DFT results

1. BiFe2AlO6 (R3), -0.8% biaxial strain in the (0001) plane: DFT (PBE) (remark: doubtful) calculated smallest valence-to-conduction band gap at the same k-point 0.741 eV
2. Mg2TiGeO6 (R3): hybrid DFT (HSE06) calculated smallest valence-to-conduction band gap at the same k-point 4.868 eV
3. SiGe7 (Pmm2), under +1.5% shear between [100] and [010]: HSEsol calculated smallest valence-to-conduction band gap at the same k-point 0.622 eV
4. AlN, sheet: DFT (PBE) calculated smallest valence-to-conduction band gap at the same k-point 3.616 eV
5. HfSiC2 (R3m), +3.38% shear strain between [11-20] and [1-100]: HSE06@PBE calculated smallest valence-to-conduction band gap at the same k-point 2.101 eV
6. SrSnS3 (Pnma), +4.5% uniaxial strain along [100]: HSEsol (remark: doubtful: the step to a band edge, which was taken from another method's bands, may not hold here) calculated smallest valence-to-conduction band gap at the same k-point 1.873 eV
7. AlGaB2N4 (Amm2): DFT (PBEsol) calculated smallest valence-to-conduction band gap at the same k-point 3.108 eV
8. tin(II) oxide (Cmc21): DFT-LDA calculated smallest valence-to-conduction band gap at the same k-point 1.493 eV [measured: SnO (P4/nmm): smallest direct gap 2.5 eV]
9. WMoTe4 (tungsten molybdenum telluride), sheet: HSE06@PBE calculated smallest valence-to-conduction band gap at the same k-point 1.676 eV
10. Sr2CaMoO6 (strontium calcium molybdenum oxide) (Fm-3m), pressure: 6 GPa: hybrid DFT (HSE06) calculated smallest valence-to-conduction band gap at the same k-point 3.573 eV [measured: Sr2CaMoO6 (P21/c) at ambient pressure: optical gap 2.7 eV (at room temperature, from the onset of optical absorption)]
11. Cd3Zn3S5Se (P3m1): HSE06@PBE calculated smallest valence-to-conduction band gap at the same k-point 2.167 eV
12. lanthanum oxysulphide (P-3m1), at the lattice parameters of Ho2O2S: B3LYP calculated smallest valence-to-conduction band gap at the same k-point 5.040 eV